SrIn3 (space group I4/mcm), compare: mixture; LDA; calculated LDA band gap: 0.00 eV
antifluorite Li2S (space group Fm-3m); HSE06; calculated smallest valence-to-conduction band separation at the same k-point: 5.42 eV
aragonite-type strontium carbonate; r2SCAN; net magnetic moment μ: 0.0 μB/atom
LiCaFeN2 (space group P21/c); r2SCAN; electron band mass: 1.54 mₑ
La3Sb (space group Pm-3m); r2SCAN; V/N: 31 Å³ per atom
BaRhH3 (space group Pm-3m); r2SCAN; E_compound − E_competing phases: 67 meV/atom
Rb3Cl2 (space group P-3m1); PBE; ΔE_f: -1.6 eV/atom
Ca5Sb2O2 (space group I4/mmm); HSE06; ΔE_f: -1.9 eV/atom
potassium hexafluorostannate (space group P-3m1); r2SCAN; V/N: 15 Å³ per atom
Nb6SnSb (space group Pm-3); r2SCAN; net magnetic moment μ: 0.0 μB/atom
LaAgSe2 (space group P21/c), gap: HSE06, wavelength: 589, thickness: 500; r2SCAN with independent particles and HSE06's gap; electronic contribution to the relative permittivity at the independent-particle level: 8.09
RaBe2O3 (space group P-62m); r2SCAN; ΔE_f: -2.9 eV/atom
CaICl3 (space group P2/m); HSE06; calculated band gap: 2.9 eV
BC6N (space group P2221); r2SCAN+D4; smallest energy separation to the next band among states near the valence band maximum: 0.02 eV; lowest hole effective mass in any crystal direction: 0.40 mₑ; effective hole mass m_h* along the direction of largest mass: 0.58 mₑ; energy separation between the highest and second-highest valence bands at the VBM k-point: 0.05 eV
NaYPt2As2 (space group P63/mmc); isotropic Eliashberg theory in PBEsol; isotropic Eliashberg T_c: 6.1 K
Ba3LaP3 (space group R3c); HSE06; calculated band gap: 1.5 eV
Y2Ir (space group Pnma); r2SCAN, from the Fermi surface; average unscreened plasma frequency: 2.64 eV
TaNiAs2 (100) (space group Pnma), no spin; r2SCAN; surface energy per unit area: 0.9 J m-2
SrY3Te4 (space group Pm-3m); r2SCAN; ΔE_f: -1.6 eV/atom
NaAgTe (space group Pnma); r2SCAN; V/N: 25 Å³ per atom
magnesium nitride (space group P-3m1); r2SCAN (remark: without LO-TO splitting); maximum zone-center phonon frequency (no LO-TO splitting): 545 cm⁻¹
monoclinic neodymium dititanate (space group P21); r2SCAN (remark: 4f levels left out); calculated smallest valence-to-conduction band separation at the same k-point: 3.38 eV
lithium cadmium vanadate (space group I-4); at 0 K, r2SCAN; largest clamped electro-optic coefficient: 2.34 pm/V; maximum clamped electro-optic figure of merit n³r: 15.1 pm/V; clamped (n³r/ε)_max with ε along the field: 2.28 pm/V
sodium tellurate (space group C2/m); r2SCAN; calculated smallest valence-to-conduction band separation at the same k-point: 2.41 eV
lithium zirconium nitride (space group P-3m1); r2SCAN; ΔE_f: -1.3 eV/atom
Mo3Tc (space group Fm-3m); r2SCAN; ΔE_f: 0.0 eV/atom
HgAsO3 (space group P-31m); HSE06+D3; calculated band gap: 2.7 eV
Y3Os (space group Pnma); PBEsol, quasi-harmonic to first order; linear thermal expansivity α averaged from 300 K to 1000 K using the PBEsol functional: 8.9 ppm/°C; α_L (directional mean, 300 K, PBEsol): 8.6 ppm/°C; Grüneisen γ (PBEsol, 300 K): 1.10; isochoric thermal pressure coefficient at 300 K calculated with the PBEsol functional: 1.76 MPa/K
CaCd2P2 (space group P-3m1); r2SCAN; V/N: 22 Å³ per atom; vs lab value: volume 22.28 Å³/atom (diffraction)
PbBiTe (space group P3m1), compare: mixture; RPBE against the same mixture; energy above the competing-phase mixture (RPBE): 307 meV/atom
KMgBr3 (space group P63/mmc); r2SCAN; clamped-ion dielectric permittivity ε(∞): 2.89
CsAuSe (space group Cmcm); HSE06; calculated smallest valence-to-conduction band separation at the same k-point: 2.88 eV